| crystal | symmetry | case | theory | remark | ΔEf [eV per atom] | measured |
|---|---|---|---|---|---|---|
| LiSn2As2 | R-3m | - | r²SCANh | - | -0.3 | - |
| perovskite RbMnF3 | Pm-3m | - | r²SCAN0 | - | -3.2 | - |
| FeB-type TiSi | No. 62 | using the r²SCAN-relaxed structure | RPA | from hcp Ti | -0.7 | formation enthalpy = -164.6 kJ/mol (298 K) |
| cubic perovskite SrGeO3 | - | - | BEEF-vdW | - | -2.2 | - |
| orthorhombic Mo2C | - | - | r²SCAN+rVV10 | - | -0.1 | formation enthalpy = -52.3 kJ/mol (orthorhombic, 298 K) |
| monoclinic double perovskite Sr2InNbO6 | - | - | HSEsol | - | -2.8 | - |
| Na2W2O7 | Cmce | - | r²SCANh | - | -2.3 | formation enthalpy = -2.262 eV/atom |
| K3NaSn3Se8 | No. 125 | - | optB88-vdW | - | -0.8 | - |
| yellow-phase CsSnI3 | Pnma | - | LAK | - | -1.0 | - |
| Tl2CdSnSe4 | I-42m | - | rev-vdW-DF2 | - | -0.5 | - |
| fluorite ThO2 | - | - | r²SCAN+D4 | - | -4.2 | formation enthalpy = -1227 kJ/mol (298.15 K, quoted from Huber et al.) |
| luberoite (Pt5Se4) | - | - | r²SCANh | - | -0.4 | formation enthalpy = -265.4 kJ/mol (298 K) |
| Ba5In4Te4S7 | Imm2 | - | r2SCAN | - | -1.6 | - |
| NaYTe4O10 | P42/nbc | - | r²SCAN0 | - | -1.7 | - |
| delafossite LaCuO2 | R-3m | - | SCAN | - | -2.5 | - |
| Ag2MoI4O14 | No. 15 | - | HSEsol | - | -0.6 | - |